With HSE, we obtain for VRh5 (Amm2) an atomic volume of 13.3 Å^3/atom.
Calculations on Ba2Ga2Al2Se7S (Cm) with PET-OMAD-S+D3(BJ) (machine-learned potential) yield an atomic volume of 26.2 Å^3/atom.
Calculations on TaTi2Fe (Ama2) with GGA-PBEsol yield an atomic volume of 14.8 Å^3/atom.
Calculations on Zr3C2O (C2/m) with SevenNet-0 (machine-learned potential) yield an atomic volume of 12.9 Å^3/atom.
With HISS, we obtain for B19 TiAu (Pmma) an atomic volume of 17.0 Å^3/atom. When TiAu (Pm-3m) is measured, the volume is 17.23 Å³/atom (diffraction).
Calculations on Ir4Ni5 (I4/mmm) with r²SCAN yield an atomic volume of 12.3 Å^3/atom.
With GGA-PBEsol, we obtain for Sr2AgPdNi8 (P-6m2) an atomic volume of 15.0 Å^3/atom.
Calculations on Cs3Au2Br (P4/mmm) with r²SCAN yield an atomic volume of 39.8 Å^3/atom.
Calculations on ThIrSi3 (I4mm) with r²SCAN yield an atomic volume of 17.7 Å^3/atom.
Calculations on Y5ScAsS5 (P1) with GGA-PBEsol yield an atomic volume of 20.4 Å^3/atom.
With MACE-MPA-0 (machine-learned potential), we obtain for Sr4Sn2Bi5 (P2/m) an atomic volume of 35.8 Å^3/atom.
With PET-MAD-S 1.6 (machine-learned potential), we obtain for LaZn2GaGe (Imm2) an atomic volume of 19.4 Å^3/atom.